Q: What does r2SCAN meta-GGA give for the (100) surface of PdHf7O16 (P1)?
A: The specific surface energy is 1.26 J m⁻².

Q: What does r²SCAN+rVV10 give for HgCd₃In₈Se₁₆ (P4̄)?
A: The net spin moment is 0.00 μB/atom.

Q: What does r2SCAN meta-GGA give for BaSrLuSi₂O₂S₄F₃ (P4̄m2)?
A: The net spin moment is 0.00 μB/atom.

Q: What does r2SCAN meta-GGA give for TaSi (Immm)?
A: The ΔHf is -0.49 eV atom⁻¹.

In the lab, PbHfO3 (perovskite, Pbam) shows a band gap of 3.4 eV (optical measurement).
Task: estimate the HSE06 hybrid DFT result for PbHfO₃ (Pnma).
Answer: calculated VBM–CBM gap 3.12 eV

Task: estimate the G0W0 from r²SCAN (with r²SCAN's spin-orbit coupling added) result for K₂CdTe₂ (Ibam).
Answer: calculated min. direct gap (G0W0, incl. SOC) 3.15 eV and calculated energy of the minimum direct gap above Eg in G₀W₀ with SO coupling 0.00 eV

Task: estimate the r²SCAN+D4 result for Bi2O3 (P2/c).
Answer: energy above the lowest-energy combination of other phases 27 meV per atom

Q: What does r2SCAN meta-GGA give for Ti₂Pt₂AlSb (I4̄2d)?
A: The V/N is 18.8 Å^3/atom.

Task: estimate the the study of a defect (r²SCAN, against HSE06's band edges) result for a vacant selenium site in Rb₂Zn₂ThSeS₄ (Cmcm).
Answer: mid-gap defect formation energy in the most favourable chemical-potential limit 0.86 eV

Q: What does r2SCAN meta-GGA give for FeBe(101) (P4/mmm)?
A: The specific surface energy is 2.56 J m⁻².

Measurements on CrO2 (P42/mnm) find a formation enthalpy of -599 kJ/mol (298 K, thermochemical tables).
Q: What does r2SCAN meta-GGA give for rutile CrO2 (P42/mnm)?
A: The ΔHf is -2.19 eV atom⁻¹.

Task: estimate the r2SCAN meta-GGA result for TiMnSi₂ (Pbam).
Answer: ΔHf -0.58 eV atom⁻¹

Task: estimate the HSE06 hybrid DFT result for ErCuO2 (I41/amd) (remark: 4f levels left out).
Answer: calculated VBM–CBM gap 1.33 eV

Q: What does HSEsol give for ZnBe2O3 (Cmc21)?
A: The calculated VBM–CBM gap is 5.82 eV.

Task: estimate the r2SCAN meta-GGA result for the (010) surface of PbPtCl4 (Cmc21).
Answer: IP 6.62 eV

Task: estimate the r2SCAN meta-GGA result for In5As3P2 (Imm2).
Answer: bulk modulus B 62 GPa

Q: What does r²SCAN+rVV10 give for TlSe-type TlInS₂?
A: The density is 6.29 g/cm^3, the energy above the lowest-energy combination of other phases is 30 meV per atom and the atomisation energy per atom is 3.47 eV atom⁻¹.

Q: What does r2SCAN meta-GGA give for Mn₂Co₃Ge (Cmmm)?
A: The bulk modulus B is 178 GPa.

Q: What does r2SCAN meta-GGA give for CoTa₃Se₆ (P6₃22)?
A: The V/N is 19.9 Å^3/atom.

Q: What does r²SCAN+rVV10 give for K₃NaIr₈Zn₄Ge₈ (P4mm)?
A: The V/N is 20.4 Å^3/atom.

Q: What does r²SCAN+U give for Sr₂NiO₄ (I4/mmm)?
A: The shear modulus is 61 GPa and the elastic modulus is 155 GPa.

Task: estimate the r²SCAN+rVV10 result for K₆Bi₂O(112̄3) (R3̄) (remark: may be polar).
Answer: specific surface energy 0.31 J m⁻²

Task: estimate the r²SCAN, against HSE06's band edges result for a substitutional nitrogen impurity at the oxygen site in Ba₂Sr₂CdSc₂HfO₈Te₂ (I4̄m2).
Answer: dopant acceptor ionisation energy from the valence-band edge 0.25 eV and depth of the defect's deepest level from the nearer band edge 0.25 eV

Task: estimate the r²SCAN+rVV10 result for Al₁₆O₂₃ (C2).
Answer: density 3.94 g/cm^3, energy above the lowest-energy combination of other phases 50 meV per atom and atomisation energy per atom 6.48 eV atom⁻¹

Task: estimate the DFT (PBEsol) result for Sc₂Hg₄Zn (P4/mmm) (remark: the magnetic order is undecided).
Answer: net spin moment 0.09 μB/atom

Q: What does r2SCAN meta-GGA give for Ag3B5O9 (P212121)?
A: The ΔHf is -1.96 eV atom⁻¹.

Q: What does r2SCAN meta-GGA give for GdSc₁₅O₂₄ (Pm)?
A: The ΔHf is -3.75 eV atom⁻¹.

Task: estimate the r2SCAN meta-GGA result for Mg₂Cr₈Ir₄Pd₉Ag(001) (Pm) (remark: on the MgPd side of (001), C next to Pd, O to Mg and Pd).
Answer: energy barrier for CO₂ dissociation from the molecularly adsorbed state (r²SCAN) 1.80 eV, kinetic barrier to dissociative adsorption of CO₂ gas with the r2SCAN meta-GGA 1.02 eV, r2SCAN dissociative adsorption energy of CO₂ (adjacent fragments) -0.07 eV and transition-state energy ETS for dissociative adsorption of CO₂ (r²SCAN) 1.02 eV

Q: What does r2SCAN meta-GGA give for FePd(102) (P4/nmm)?
A: The specific surface energy is 1.75 J m⁻².

Task: estimate the r²SCAN+rVV10 result for the (010) surface of MoZn4In7Sn4Sb15Br (P1).
Answer: specific surface energy 0.50 J m⁻²

Task: estimate the r²SCAN+rVV10 result for CuCd₂InSe₄ (I4̄2m).
Answer: ΔHf -0.62 eV atom⁻¹

Q: What does RPBE give for Mg₂Pd₂In(201) (P4/mbm)?
A: The E_ads(C) from RPBE is 3.66 eV, the adsorption energy of CH₃ calculated with the RPBE functional is 1.00 eV and the ΔE_C* − ΔE_CH₃* from RPBE is 2.66 eV.